Calculated properties

With PBEsol, we obtain for hexagonal close-packed Mg (external pressure of 1 GPa) an average Fermi velocity of 10.32 10⁵ m/s, a Hill-averaged shear modulus G_H of 21.77 GPa, a Hill-averaged Young's modulus of 55.69 GPa, an elastic constant C11 of 72.96 GPa, an elastic constant C12 of 31.41 GPa and an elastic constant C13 of 23.11 GPa. Experimentally, Mg (P63/mmc) at ambient pressure has a shear modulus of 17.3 GPa (single crystal, Hill average of measured single-crystal constants). Experimentally, Mg (hcp, P63/mmc) at ambient pressure has a Young's modulus of 44 GPa (293 K), a C12 of 25.61 GPa (single crystal, 300 K, adiabatic) and a C13 of 21.63 GPa (160 K). Experimentally, Mg (hexagonal, P63/mmc) at ambient pressure has a C11 of 59.7 GPa (single crystal, 293 K, ultrasonic).
Calculations on TiRuAgCu (I-4m2) with PBE yield an average Fermi velocity of 2.986 10⁵ m/s.
With PBE, we obtain for LaPb3 (Pm-3m) (external pressure of 2 GPa) (remark: doubtful) an average Fermi velocity of 5.147 10⁵ m/s.
With PBEsol, we obtain for RuCu2Al (F-43m) an average Fermi velocity of 5.133 10⁵ m/s, a Hill-averaged shear modulus G_H of 59.72 GPa, a Hill-averaged Young's modulus of 162.1 GPa, an elastic constant C11 of 215.4 GPa, an elastic constant C12 of 174.9 GPa and an elastic constant C44 of 118.5 GPa.
Calculations on LaZn3 (Pm-3m) with r2SCAN (remark: doubtful) yield an average Fermi velocity of 3.482 10⁵ m/s.
With PW91, we obtain for B2 IrAl (Pm-3m) an average Fermi velocity of 4.341 10⁵ m/s, an intraband plasma frequency ω_p (isotropic average) of 4.413 eV and an orientationally averaged ρλ figure of merit of 22.57 10⁻¹⁶ Ω m².
With PBEsol, we obtain for B2 PdCu (+1.2% biaxial strain parallel to (001)) an average Fermi velocity of 3.640 10⁵ m/s, an intraband plasma frequency ω_p (isotropic average) of 5.901 eV, an ab-plane unscreened plasma frequency of 5.860 eV, a c-axis Drude plasma frequency of 5.981 eV, an orientationally averaged ρλ figure of merit of 8.852 10⁻¹⁶ Ω m² and a product of resistivity and electron mean free path in the ab plane of 8.885 10⁻¹⁶ Ω m².
With optB86b-vdW, we obtain for Ag an average Fermi velocity of 14.10 10⁵ m/s.
With PBEsol, we obtain for AlCu (Pmma) (remark: doubtful) an average Fermi velocity of 7.553 10⁵ m/s.
With WC, we obtain for RhCuTi2 (P4/mmm) (fixed RhCuAl2 cell) (remark: doubtful) an average Fermi velocity of 2.525 10⁵ m/s.
With rev-vdW-DF2, we obtain for NaSn (P4/mmm) (fixed NaBi cell) an average Fermi velocity of 9.641 10⁵ m/s.
With PBE, we obtain for Pt3Cu (Pm-3m) (fixed Au3Cu cell) an average Fermi velocity of 3.306 10⁵ m/s.
Calculations on ZnCu (P63/mmc) with r2SCAN (remark: doubtful) yield an average Fermi velocity of 10.18 10⁵ m/s.
Calculations on TaSi (Pm-3m) with PBEsol (remark: doubtful) yield an average Fermi velocity of 4.928 10⁵ m/s.
Calculations on Au3Pb (Pm-3m) (fixed Pd3Pb cell) with r2SCAN (remark: doubtful) yield an average Fermi velocity of 9.355 10⁵ m/s.
Calculations on ScGe (Cmcm) with PBEsol (remark: doubtful) yield an average Fermi velocity of 4.496 10⁵ m/s.